Formation energy: theory against experiment

norsethite BaMg(CO3)2 (R-3c): calculated: r2SCAN meta-GGA -2.33 eV/atom; MACE-MPA-0 (machine-learned potential) -2.331 eV/atom; HSE06 hybrid DFT -2.241 eV/atom; PBE0 -2.252 eV/atom; DFT (PBE) -2.198 eV/atom | experiment: -2351 kJ/mol, or -2.437 eV/atom (formation enthalpy, 298.15 K, temperature dependence of the solubility product)
eta-Cu2In (P63/mmc): calculated: r2SCAN meta-GGA 0.061 eV/atom; DFT (PBEsol) 0.065 eV/atom; DFT (PBE) 0.082 eV/atom; WC 0.099 eV/atom; PW91 0.107 eV/atom | experiment: -24 kJ/mol, or -0.0829 eV/atom (formation enthalpy, η)
C15 NdIr2: calculated: HSE06 hybrid DFT -0.777 eV/atom; r2SCAN meta-GGA -0.775 eV/atom; DFT (PBE) -0.683 eV/atom; DFT-LDA -0.685 eV/atom; PBE0 -0.803 eV/atom | experiment: -203 kJ/mol, or -0.701 eV per atom (formation enthalpy, give or take 0.016, by direct synthesis calorimetry); -202.8 kJ/mol, or -0.7006 eV/atom (formation enthalpy, powder, direct synthesis calorimetry)
Li2SO4·H2O (P21): calculated: DFT (PBEsol) -1.735 eV/atom; r2SCAN meta-GGA -1.746 eV/atom; DFT-LDA -1.93 eV/atom; PBE0 -1.715 eV/atom; HSE06 hybrid DFT -1.714 eV/atom | experiment: -414.2 kcal/mol for Li2SO4(H2O), or -1.7961 eV/atom (formation enthalpy, 298 K); -1736 kJ/mol for Li2SO4(H2O), or -1.799 eV/atom (formation enthalpy, 298.15 K); -411.57 kcal/mol for Li2SO4(H2O), or -1.7847 eV/atom (formation enthalpy, 298 K); -1734 kJ/mol for Li2SO4(H2O), or -1.797 eV/atom (formation enthalpy, monoclinic)
Be3N2 (Ia-3): calculated: r2SCAN meta-GGA -1.219 eV/atom; r²SCAN+rVV10 -1.261 eV/atom; the RPA on formation and cohesion (on r²SCAN's orbitals) -1.22 eV/atom; HSE06 hybrid DFT -1.155 eV/atom | experiment: -569 kJ/mol, or -1.18 eV/atom (formation enthalpy, 298 K); -588.27 kJ/mol, or -1.2194 eV/atom (formation enthalpy, 298 K)
Ca2FeAlO5 (Ima2): calculated: r2SCAN meta-GGA -2.858 eV/atom; PBE+U -2.958 eV/atom; r²SCAN+U -2.922 eV/atom | experiment: -5066.8 kJ/mol for Ca4Al2Fe2O10, or -2.9175 eV/atom (formation enthalpy, 298 K)
TlNO3-III (Pnma): calculated: r2SCAN meta-GGA -0.593 eV/atom | experiment: -243.93 kJ/mol, or -0.50563 eV/atom (formation enthalpy, 298 K)
Nd2WO6 (C2/c): calculated: r²SCAN+U -3.221 eV/atom; r2SCAN meta-GGA -3.225 eV/atom | experiment: -2831 kJ/mol, or -3.26 eV/atom (formation enthalpy)
CrB-type CaSi (Cmcm): calculated: DFT (PBEsol) -0.584 eV/atom; DFT (PBE) -0.544 eV/atom; r2SCAN meta-GGA -0.609 eV/atom; PET-OMat-S (machine-learned potential) -0.54 eV/atom; PBE+D3(BJ) -0.591 eV/atom | experiment: -99.21 kJ/mol, or -0.5141 eV/atom (formation enthalpy, powder, 298 K, Knudsen effusion mass spectrometry and microbalance); -99.2 kJ/mol, or -0.514 eV per atom (formation enthalpy, give or take 0.023, at 298 K, from vapour pressures by Knudsen effusion)
hexagonal Na3P (P63/mmc): calculated: HSE06 hybrid DFT -0.392 eV/atom; DFT (PBEsol) -0.331 eV/atom; DFT (PBE) -0.356 eV/atom; r2SCAN meta-GGA -0.469 eV/atom; DFT-LDA -0.377 eV/atom | experiment: -32 kcal/mol, or -0.347 eV/atom (formation enthalpy, Na3As type)
MgSO4 (Pnma): calculated: MACE-MPA-0 (machine-learned potential) -2.126 eV/atom; HSE06 hybrid DFT -2.029 eV/atom; PBE0 -2.035 eV/atom; r2SCAN meta-GGA -2.117 eV/atom; DFT (PBEsol) -2.076 eV/atom | experiment: -1290 kJ/mol, or -2.22 eV/atom (formation enthalpy, powder, 298.15 K, HCl solution calorimetry by Ko and Daut); -1285 kJ/mol, or -2.219 eV/atom (formation enthalpy, powder, 298.15 K, HCl solution calorimetry)
Ag8SnSe6 (Pmn21): calculated: BEEF-vdW -0.16 eV/atom; rVV10 -0.108 eV/atom; OFR2 -0.158 eV/atom; DFT (PBEsol) -0.108 eV/atom; r2SCAN meta-GGA -0.212 eV/atom | experiment: -320.4 kJ/mol, or -0.2214 eV/atom (formation enthalpy, EMF with Ag4RbI5 solid electrolyte); -320 kJ/mol, or -0.221 eV per atom (formation enthalpy, from the EMF of concentration cells)